DFT results

LAK gives a two-dimensional structure of SSeTe2Ti2 (remark: doubtful: it includes the strain energy of another functional's geometry) a ΔE_mix vs. isostructural 2D Ti2SSe3 and 2D Ti2STe3 of -6.096 meV atom⁻¹.
DFT-LDA predicts that the (11-20) surface of MgCdTe2 (P3m1) (4.5 Å film) has a surface energy of 0.34 J/m².
GGA-PBE predicts that GaTe2Tl (I4/mcm) has an a-axis lattice constant of 8.625 Å, a length of lattice vector c of 6.911 Å, a volumetric mass density of 6.838 g cm⁻³, an avg. NN distance r_NN of 2.876 Å and a Ga–neighbour distance averaged over the 4 closest atoms of 2.683 Å. In experiments on it, a = 8.429 Å.
GGA-PBEsol gives the (010) surface of NbVO5 (Cm) (7.4 Å film) an ionization energy of 7.00 eV.
GGA-PBE gives Hf4Si5Ti4 (Cmmm) an electronic DOS in a window of about ±0.4 eV centered on the Fermi energy of 0.846 states/eV per atom.
GGA-PBEsol gives Sb_Ge in GeN2Zn (R3m) (substitution level 1/7) an a-axis lattice constant of 3.235 Å and a relative change in mean atomic volume of 3.077 %.
DFT-LDA gives Sb_S (next to 2 In and 1 Sn) in In4S8Sn (R3m) (substitution level 1/16) (remark: doubtful) a total spin magnetic moment of the cell of 0.305 Bohr magnetons and a highest spin moment of any atom of 0.068 Bohr magnetons.
GGA-PBE gives C_N (next to 1 In and 5 Sc) in InN5Sc4 (C2/m) (substitution level 1/15) an a-axis lattice constant of 10.69 Å, a b of 3.243 Å, a length of lattice vector c of 7.917 Å, a ⟨d_NN⟩ (dopant site, 6-fold coordination) of 2.294 Å and a relative change in mean atomic volume of 0.767 %.